First-principles data

DFT-PBEsol run on NaSb (P21/c), (001) surface, 16.7 Å film finished: theoretical smallest direct gap = 0.741 eV [experiment: bulk NaSb (monoclinic, P21/c): band gap 0.8 eV (approximate)]
optB88-vdW run on Janus SnSSe, atomically thin sheet, thickness of 3 layers finished: theoretical smallest direct gap = 0.976 eV
PBE0@PBE run on SiCO4 (Cc), (010) surface, 3.9 Å film finished: theoretical smallest direct gap = 8.808 eV
HSE06@PBE run on Si(001), 13.7 Å thick hydrogen-passivated film finished: theoretical smallest direct gap = 1.654 eV [experiment: bulk Si (Fd-3m): smallest direct gap 3.4 eV (300 K)]
DFT-PBEsol run on BAl2P2As (Imm2), (100) surface, 3.7 Å film finished: theoretical smallest direct gap = 1.831 eV
DFT-PBEsol run on In2Ga2AlP5 (Cm) finished: theoretical smallest direct gap = 1.333 eV
DFT-PBEsol run on matlockite PbFCl(100), 8.1-Å-thick slab finished: theoretical smallest direct gap = 3.842 eV [experiment: bulk PbFCl (P4/nmm): optical gap 4.59 eV (single crystal, transmission edge)]
HSE06@PBE run on SnBeS2 (Cm), sheet, 1 layer finished: theoretical smallest direct gap = 3.624 eV
DFT-PBE run on litharge (PbO), atomically thin sheet, thickness of 2 layers finished: theoretical smallest direct gap = 2.281 eV [experiment: bulk PbO (P4/nmm): smallest direct gap 2.84 eV (300 K, optical absorption)]
DFT (r2SCAN) run on Al5P2As2Sb (Imm2) finished: theoretical smallest direct gap = 1.348 eV
hybrid DFT (HSE06) run on PbSn2SSe2(10-10) (P-3m1), 3.6-Å-thick slab finished: theoretical smallest direct gap = 0.727 eV
HSE06@PBE run on ordered Si0.5Ge0.5(11-20) (R-3m), 5.9 Å thick hydrogen-passivated film finished: theoretical smallest direct gap = 2.130 eV
PBEsol+D3(BJ) run on LiInSe2(010) (Pna21), 17.1-Å-thick slab finished: theoretical smallest direct gap = 1.653 eV [experiment: bulk LiInSe2 (orthorhombic, Pna21): band gap 2.86 eV (direct)]
PBE0@PBE run on P2S3 (P-1), sheet, 2 layers finished: theoretical smallest direct gap = 3.674 eV
HSE06@PBE run on InNbP2Br2 (Pm), atomically thin sheet, layer count 1 finished: theoretical smallest direct gap = 1.451 eV
DFT (LDA) run on Sc2InN3(110) (I4/mmm), 4.6-Å-thick slab finished: theoretical smallest direct gap = 0.841 eV
HSE06@PBE run on rhombohedral In2O3(0001), 7.4-Å-thick slab finished: theoretical smallest direct gap = 2.838 eV [experiment: bulk In2O3 (bixbyite, Ia-3): band gap 2.93 eV]
PBE0@PBE run on SnPtS4 (P2/m), sheet, 1 layer finished: theoretical smallest direct gap = 3.234 eV
HSE06@PBE run on ordered AlP0.5Sb0.5(11-20) (P3m1), 18.4-Å-thick slab finished: theoretical smallest direct gap = 1.425 eV
DFT-PBE run on ordered InP0.5Sb0.5(11-20) (R3m), 4.4-Å-thick slab finished: theoretical smallest direct gap = 1.619 eV
DFT (r2SCAN) run on diamond (C), (110)-oriented surface, 8.8 Å thick hydrogen-passivated film finished: theoretical smallest direct gap = 2.513 eV [experiment: bulk C (diamond, Fd-3m): smallest direct gap 7.3 eV (Γ25'v to Γ15c)]
DFT-PBE run on wolframite InTaO4(001) (P2/c), 7.8-Å-thick slab finished: theoretical smallest direct gap = 2.467 eV
hybrid DFT (HSE06) run on GaAl2As3 (I-4m2), (100) surface, 8.0 Å film finished: theoretical smallest direct gap = 2.317 eV
HSE06@PBE run on Al3PAs2(010) (Imm2), 18.0-Å-thick slab finished: theoretical smallest direct gap = 2.216 eV
GLLB-SC run on Na3In2CoO6(010) (C2/m), 4.7-Å-thick slab finished: theoretical smallest direct gap = 2.322 eV
PBE+D3(BJ) run on In3Se2S (Cm) finished: theoretical smallest direct gap = 0.439 eV
DFT (r2SCAN) run on wurtzite HgTe(10-10), 16.0-Å-thick slab finished: theoretical smallest direct gap = 0.438 eV [experiment: bulk HgTe (F-43m): band gap 0.0 eV (300 K)]
HSE06@PBE run on MoSeTe (P63mc) finished: theoretical smallest direct gap = 1.776 eV
PBE0@PBE run on CaCdF4 (Pmmn), (100) surface, 5.8 Å film finished: theoretical smallest direct gap = 6.500 eV
rev-vdW-DF2 run on SnGeSe2 (Pmc21) finished: theoretical smallest direct gap = 0.876 eV
HSE06@PBE run on SnMgO2 (Aem2) finished: theoretical smallest direct gap = 2.535 eV
BLYP run on SnSi3 (Pmn21), (100) surface, 10.1 Å film, hydrogen-capped finished: theoretical smallest direct gap = 1.171 eV